DFT results

scandium oxide [#167]; GGA-PBE; cell volume per atom 11.9 Å^3/atom [observed: Sc2O3 (Ia-3): volume = 11.96 Å³/atom (diffraction)]
titanium oxide (Ti6O11) [#38]; r2SCAN+U; cell volume per atom 12.1 Å^3/atom [observed: Ti6O11 (P-1): volume = 10.53 Å³/atom (diffraction)]
rubidium sodium hafnium fluoride (RbNaHfF6) [#216]; r²SCAN; cell volume per atom 17.5 Å^3/atom
lanthanum iron arsenide (LaFeAs2) [#129]; r²SCAN; cell volume per atom 21.0 Å^3/atom
Sr2Mn2BiAs3 [Cm]; r²SCAN; cell volume per atom 25.1 Å^3/atom
silver telluride (AgTe3) [#14]; r²SCAN; cell volume per atom 34.5 Å^3/atom [observed: AgTe3 (R3m): volume = 28.44 Å³/atom (diffraction)]
α-silver metavanadate; r²SCAN; cell volume per atom 14.4 Å^3/atom [observed: volume = 14.08 Å³/atom (diffraction)]
potassium gold antimonide (K2Au3Sb2) [#156]; r2SCAN+rVV10; cell volume per atom 33.2 Å^3/atom
Mg-Zr compound MgZr [#129]; r²SCAN; cell volume per atom 23.0 Å^3/atom
Ni3Se2S [#8]; r²SCAN; cell volume per atom 15.3 Å^3/atom
BaCd2As2 [I4/mmm]; r²SCAN; cell volume per atom 26.6 Å^3/atom
PdCl2 [I4/m]; GGA-PBE; cell volume per atom 32.0 Å^3/atom [observed: PdCl2 (Pnnm): volume = 23.33 Å³/atom (diffraction)]